First-principles data

With PET-OMat-S (machine-learned potential), we obtain for the (110) surface of PdAl2 (Fm-3m) (6.2 Å thick film) a surface energy γ of 1.1 J m-2.
With OFR2, we obtain for VPd3 (Pm-3m) (remark: doubtful: it includes the strain energy of another functional's geometry) an E_form of -0.2 eV/atom.
With HSE06, we obtain for a neutral Ga vacancy (next to 2 As and 2 P) in ordered Ga0.5Al0.5P0.25As0.75 (Pmm2) (periodic cell with 32 atoms) (remark: doubtful) a net spin magnetisation per cell of 1 Bohr magnetons.
As measured, undoped Li0.5Ag0.5GaSe2 (alloy, I-42d) has a band gap of 2.2 eV. Calculations on neutral antisite Se on the Ag sublattice in LiAgGa2Se4 (I-4) (periodic cell with 32 atoms) with HSE06 yield a calculated widest band gap in the vicinity of the Fermi level of 1.203 eV, a calculated highest occupied to lowest unoccupied eigenvalue gap of 1.203 eV, a net spin magnetisation per cell of 1 Bohr magnetons and a highest spin magnetic moment among all atomic sites of 0.396 Bohr magnetons.
With PBEsol, we obtain for LaY2Sc2 (P4/mbm) a min. optical phonon freq. at Γ (imag. as negative) of 42.63 1/cm.
Measurements on RuN2 (Pnnm) find a = 4.073, b = 4.888, c = 2.707 Å (on the paper's own axes). Calculations on RuN2 (Pnnm) with PBEsol yield a lattice constant a of 4.061 angstrom, a b of 4.858 angstrom, a lattice parameter c of 2.673 angstrom, a calculated density of 8.128 g/cm3, an average nearest-neighbor distance of 1.575 angstrom and a min. internuclear distance of 1.341 angstrom.
Calculations on the (110) surface of NiCuAl2 (Fm-3m) (4.1 Å thick film) with EAM (force field) yield a surface energy γ of 1.2 J m-2.
With AM05, we obtain for the (010) surface of ZrAuAl2 (Cmcm) (15.3 Å thick film) a density of states N(E) averaged over approximately E_F ± 0.2 eV of 0.643 states/eV per atom.